DFT results

r²SCAN+D3(BJ) predicts that trigonal PbGeBr6 (space group P312) (on the lattice of PbSnBr6) (remark: without LO-TO splitting) has a highest optical phonon frequency at Γ of 211 1/cm. PBE predicts that wolframite-type iron tungstate (spins ferromagnetic) has an average volume per atom of 11 Å3/atom. When FeWO4 (P2/c) is measured, the volume is 11.26 Å³/atom (diffraction). LDA predicts that TaMoS2Se2 (space group P3m1) (-2.25% biaxial strain in the (0001) plane) has an electronic DOS in a window of about ±0.2 eV centered on the Fermi energy of 0.447 states/eV per atom. PBEsol predicts that trigonal Al6PAs5 (space group P3m1) has an average volume per atom of 23 Å3/atom. PBEsol gives monoclinic hafnium tantalum carbide HfTa3C4 (space group C2/m) (+1% biaxial strain in the (100) plane) an electronic DOS in a window of about ±0.2 eV centered on the Fermi energy of 0.294 states/eV per atom, an energy relative to the unstrained structure of 4.322 meV/atom and an average in-plane stress (tensile positive) of 6.134 GPa. PET-OMAD-S (machine-learned potential) predicts that double perovskite Na2LiAlH6 (-2% uniaxial strain along [110]) has an average volume per atom of 10 Å3/atom. r2SCAN gives trigonal ordered Hg0.5Zn0.5Se (space group P3m1) a formation energy of -0.5 eV/atom. PBEsol+D3(BJ) predicts that Si2N2O (space group Cmc21) (+2% uniaxial strain along [001]) has an average volume per atom of 12 Å3/atom. In the lab, unstrained Si2N2O (Cmc21) shows a volume of 11.76 Å³/atom (diffraction). PBE gives cubic perovskite barium ruthenate (space group Pm-3m) (+1% uniaxial strain along [111]) (remark: doubtful) a magnetization M of 0.3 μ_B/atom. In the lab, unstrained BaRuO3 (3C cubic perovskite, Pm-3m) shows a saturation moment per atom of 0.16 μB. HSE06@PBE gives rhombohedral ordered In1.5Al0.5O3 (space group R3) (+0.8% biaxial strain in the (0001) plane) a calculated smallest direct gap of 3.554 eV. RPBE predicts that NiCoB2 (space group Pmn21) has a calculated bandgap of 0.0 eV. PBEsol+D3(BJ) predicts that zincite (zinc oxide) (+3% uniaxial strain along [0001], other dimensions held) has a calculated bandgap of 0.6 eV. In the lab, unstrained ZnO (wurtzite, P63mc) shows a band gap of 3.37 eV.